Computed values

When WMoN2 in Pmm2 is calculated with DFT-PBE (remark: doubtful: it includes the strain energy of another functional's geometry), the energy of formation is -0.21 eV per atom.

When the niobium iron sulfide Nb₄FeS₈ in F4̄3m, #216 is calculated with PET-OMat-S (machine-learned potential), the energy of formation is -0.90 eV per atom.

When the gallium scandium nitride GaSc₂N₃ in I4/mmm, #139 is calculated with PET-MAD-S 1.6 (machine-learned potential), the energy of formation is -1.51 eV per atom.

We ran MACE-MPA-0 (machine-learned potential) on Hf2NbCr2N5 in R3m and found that its energy of formation is -1.09 eV per atom.

When the yttrium scandium indium nitride YSc₂In₂N₅ in R3̄m, #166 is calculated with DFT-PBEsol, the energy of formation is -1.12 eV per atom.

When the vanadium antimonide V₃Sb₇ in Im3̄m, #229 is calculated with DFT-PBEsol, the energy of formation is -0.03 eV per atom.

When the Rh-Co compound RhCo₂ in C2/m, #12 is calculated with MACE-MPA-0 (machine-learned potential), the energy of formation is 0.07 eV per atom.

We ran DFT-PBE on the titanium carbide TiC in P6₃mc, #186 and found that its energy of formation is -0.37 eV per atom. Experimentally, TiC (NaCl type, Fm-3m) has a formation enthalpy of -183.8 kJ/mol.

We ran DFT-PBEsol on ReRh3 in P63/mmc (remark: doubtful: it includes the strain energy of another functional's geometry) and found that its energy of formation is -0.08 eV per atom.

When the tantalum niobium vanadium nitride Ta₂Nb₃VN₆ in P3m1, #156 (ordered, space group P3m1, 5% unlike pairs) is calculated with DFT-r2SCAN, the energy of formation is -1.34 eV per atom.

When WTaS4 in P-3m1 is calculated with PBE+D3(BJ), the energy of formation is -1.06 eV per atom.

We ran DFT (LDA) on a 2D slab of ordered CdSn₀.₅Ge₀.₅S₂ and found that its energy of formation is -0.41 eV per atom.

When the scandium gallium aluminum sulfide ScGaAl₂S₆ in R3, #146 is calculated with PET-MAD-S 1.6 (machine-learned potential), the energy of formation is -1.30 eV per atom.

When the gold silver antimonide Au₃AgSb in P2/m, #10 is calculated with PET-OMat-S (machine-learned potential), the energy of formation is 0.01 eV per atom.

We ran DFT-PBE on ZrTa3Si4 in Pmm2 and found that its energy of formation is -0.31 eV per atom.

When IrNiCu4Ga4 in P4mm is calculated with DFT-PBEsol, the energy of formation is -0.12 eV per atom.

We ran MS2 on TaNbGa6 in P4/mmm (remark: doubtful: it includes the strain energy of another functional's geometry) and found that its energy of formation is -0.35 eV per atom.

When SiPb in F4̄3m, #216 is calculated with DFT-PBEsol, the energy of formation is 0.46 eV per atom.

We ran DFT-PBE on the Mn-Rh-Co compound MnRh₆Co in P6̄m2, #187 and found that its energy of formation is -0.03 eV per atom.

We ran DFT-PBEsol on 6H-SiC in P63mc (started as P63mc) and found that its energy of formation is -0.25 eV per atom. As measured, it has a formation enthalpy of -65.2 kJ/mol (6H, 298 K).

When ordered Hg₁.₅Zn₁.₅Ga in Amm2, #38 is calculated with DFT-PBEsol, the energy of formation is 0.10 eV per atom.

We ran rSCAN on ScAlN2 in P4/mmm and found that its energy of formation is -1.63 eV per atom.

When the Co-Cu-Sn compound CoCuSn₂ in Pnnm, #58 is calculated with SevenNet-0 (machine-learned potential), the energy of formation is -0.02 eV per atom.

When MgCu2 in Fd-3m is calculated with vdW-DF, the energy of formation is -0.17 eV per atom. Experimentally, it has a formation enthalpy of -38.09 kJ/mol (calorimetry).